Simulation summary

Within PET-OMAD-S (machine-learned potential), rhombohedral InGeTe2 (R-3m, no. 166) (+3% (0001) biaxial strain) (remark: without LO-TO splitting) is found to have a top zone-centre optical mode of 139 cm⁻¹.
Within PBEsol+U, triclinic CuV2O6 (copper metavanadate) (P-1, no. 2) is found to have a total magnetic moment per atom of 0.11 μB/atom.
rhombohedral NiCN2 (nickel carbodiimide) (R-3m, no. 166) (-4.5% (0001) biaxial strain) was studied in GAM, where its atomic volume equals 9.7 Å³/atom. Experiment gives unstrained NiCN2 (P63/mmc) a volume of 9.98 Å³/atom (293 K, diffraction).
RbK2NaCl4 (P2/m) was studied in DFT-HSE06, where its frequency of the lowest Γ-point optical mode (negative values denote imaginary frequencies) equals 45.36 cm⁻¹.
Within DFT-PBEsol, trigonal Ga2Al2N3P (P3m1, no. 156) (+0.8% (0001) biaxial strain) (remark: without LO-TO splitting) is found to have a top zone-centre optical mode of 713 cm⁻¹.
orthorhombic CaSn3PbS5 (Imm2, no. 44) was studied in DFT-r2SCAN, where its hole effective mass (harmonic mean over directions) equals 0.173 m_e.
Within mBEEF, orthorhombic ZrGeO4 (zirconium germanate) (Cmmm, no. 65) is found to have a hole effective mass (harmonic mean over directions) of 1.801 m_e.
Within PET-OMat-S (machine-learned potential), tetragonal SrCa3S4 (P4/mmm, no. 123) (-1.5% uniaxial strain parallel to [110]) (remark: without LO-TO splitting) is found to have a top zone-centre optical mode of 277 cm⁻¹.
Within DFT-PBEsol, tetragonal InAl2N3 (I-4m2, no. 119) is found to have a frequency of the lowest Γ-point optical mode (negative values denote imaginary frequencies) of 156.6 cm⁻¹, a lattice thermal conductivity (κxx + κyy + κzz)/3 at 300 K of 89.62 W m-1 K-1, a lattice contribution to the thermal conductivity normal to the c axis at 300 K of 109.9 W m-1 K-1 and a Tr(κL)/3 at 300 K with zero isotopic mass variance of 90.19 W m-1 K-1.
Within SOGGA, Cd3Ag (Cmmm) (remark: without LO-TO splitting) is found to have a top zone-centre optical mode of 165 cm⁻¹.
hexagonal NbPdGe (P6_3mc, no. 186) was studied in DFT-HSE06 (remark: doubtful: it includes the strain energy of another functional's geometry), where its E_f equals -0.51 eV atom⁻¹.
marcasite-type RuAs2 (Pnnm) (+2% uniaxial strain along [001]) was studied in DFT-r2SCAN (remark: without LO-TO splitting), where its top zone-centre optical mode equals 301 cm⁻¹.
trigonal AgB (P-3m1, no. 164) was studied in DFT-r2SCAN, where its E_f equals 0.44 eV atom⁻¹.
Within vdW-DF-C09, Ca5VO6 (C2/m) (-1% uniaxial strain along [010]) (remark: not the ground state) is found to have a highest spin moment of any atom of 2.503 μB.
Within DFT-r2SCAN, foordite (tin niobate) (-1.2% uniaxial strain parallel to [100]) is found to have a length of lattice vector a of 16.96 angstrom, a b lattice parameter of 4.913 angstrom, a unit cell dimension c of 5.595 angstrom, a mass per unit volume of 5.706 g/cc, an average nearest-neighbor distance of 1.907 angstrom and a shortest O–neighbor distance in the first coordination shell of 1.834 angstrom. In the lab, SnNb2O6 (C2/c) shows a = 17.12 Å (film, 20 nm, X-ray diffraction, on the paper's own axes).
Within HSE12s, hexagonal ScNiZn4 (P-6m2, no. 187) (in the unit cell of YNiZn4) is found to have a calculated band-gap energy of 0.00 eV.